Computed values

At the r2SCAN+U level, trigonal Li2VO2F (No. 164) shows a shear modulus of 72 GPa and a Young's modulus E of 177 GPa.

At the r2SCAN level, hexagonal Fe6Si2B (No. 189) shows a shear modulus of 105 GPa and a Young's modulus E of 270 GPa.

According to r2SCAN, trigonal ZnNi2O3 (No. 164) has a shear modulus of 88 GPa and a Young's modulus E of 232 GPa.

According to r2SCAN, hexagonal TiTa4B10 (No. 191) has a shear modulus of 224 GPa and a Young's modulus E of 539 GPa.

According to r2SCAN+rVV10, cubic Zr(SeO3)2 (No. 205) has a shear modulus of 20.4 GPa and a Young's modulus E of 49.6 GPa.

According to r2SCAN+rVV10, cubic ZrIrBi (No. 216) has a shear modulus of 64 GPa and a Young's modulus E of 169 GPa.

According to r2SCAN+U, tetragonal La2MnO4 (No. 138) has a shear modulus of 44 GPa and a Young's modulus E of 119 GPa.

According to r2SCAN, monoclinic Zr2CoNiGeSb (No. 11) has a shear modulus of 69 GPa and a Young's modulus E of 179 GPa.

At the PBEsol level, orthorhombic Tm2BeB3C2 (No. 26) shows a shear modulus of 140 GPa and a Young's modulus E of 333 GPa.

At the r2SCAN level, orthorhombic Pb2Sb2O7 (No. 46) shows a shear modulus of 73 GPa and a Young's modulus E of 185 GPa.

At the r2SCAN+U level, Cu2ZrO4 (I41/a) shows a shear modulus of 84 GPa and a Young's modulus E of 223 GPa.

At the r2SCAN+rVV10 level, rhombohedral RbPd2Te3 (No. 166) shows a shear modulus of 13 GPa and a Young's modulus E of 33 GPa.

At the r2SCAN level, rhombohedral LaAgO2 (No. 166) shows a shear modulus of 23.1 GPa and a Young's modulus E of 64.3 GPa.

At the r2SCAN level, reidite (ZrSiO4) (I41/a) shows a shear modulus of 115 GPa and a Young's modulus E of 298 GPa. In experiments on ZrSiO4 (zircon, I41/amd), the shear modulus is 108.92 GPa (single crystal, 298 K, Hill average from single-crystal elastic constants, ultrasonic pulse) and the Young's modulus is 210 GPa.

According to r2SCAN, KI (P63/mmc) has a shear modulus of 6 GPa and a Young's modulus E of 16 GPa. Experimentally, KI (Fm-3m) has a shear modulus of 5.96 GPa. Experimentally, KI (NaCl structure, Fm-3m) has a Young's modulus of 15.34 GPa (polycrystal, 298 K, Voigt-Reuss-Hill average of single-crystal constants, from single-crystal elastic constants).

At the r2SCAN level, rhombohedral TlSbTe2 (No. 166) shows a shear modulus of 20 GPa and a Young's modulus E of 50 GPa.

According to r2SCAN, tetragonal Be3In2Te4 (No. 119) has a shear modulus of 23 GPa and a Young's modulus E of 58 GPa.

At the r2SCAN level, triclinic CsInHf7O16 (No. 1) shows a shear modulus of 44 GPa and a Young's modulus E of 119 GPa.

According to r2SCAN, rhombohedral Ca4YN3 (No. 166) has a shear modulus of 21 GPa and a Young's modulus E of 54 GPa.

At the r2SCAN level, alpha-SnO (No. 129) shows a shear modulus of 25 GPa and a Young's modulus E of 62 GPa.

According to r2SCAN, ScHO (F-43m) has a shear modulus of 89 GPa and a Young's modulus E of 226 GPa.

According to r2SCAN+U, trigonal Ni2Mn2Cr2O9 (No. 165) has a shear modulus of 116 GPa and a Young's modulus E of 297 GPa.

According to r2SCAN, Mn2WSi (Fm-3m) has a shear modulus of 158 GPa and a Young's modulus E of 404 GPa.

According to r2SCAN, orthorhombic Hf2Ta6MoSn3 (No. 66) has a shear modulus of 42 GPa and a Young's modulus E of 116 GPa.

At the r2SCAN level, tetragonal LiGe (No. 123) shows a shear modulus of 38 GPa and a Young's modulus E of 93 GPa.

According to r2SCAN, tetragonal LiAlSiS4 (No. 82) has a shear modulus of 20 GPa and a Young's modulus E of 51 GPa.

At the r2SCAN level, tetragonal Ta2Nb6O (No. 139) shows a shear modulus of 69 GPa and a Young's modulus E of 187 GPa.

According to r2SCAN, cubic LiScIrAs (No. 216) has a shear modulus of 56 GPa and a Young's modulus E of 147 GPa.

At the r2SCAN level, rhombohedral YHf2N2 (No. 166) shows a shear modulus of 127 GPa and a Young's modulus E of 310 GPa.

At the r2SCAN+rVV10 level, tetragonal Be4P2S (No. 119) shows a shear modulus of 78 GPa and a Young's modulus E of 184 GPa.

At the r2SCAN+rVV10 level, trigonal MgSb2I2 (No. 164) shows a shear modulus of 12 GPa and a Young's modulus E of 30 GPa.

According to r2SCAN, hexagonal Ir2B3 (No. 194) has a shear modulus of 111 GPa and a Young's modulus E of 297 GPa.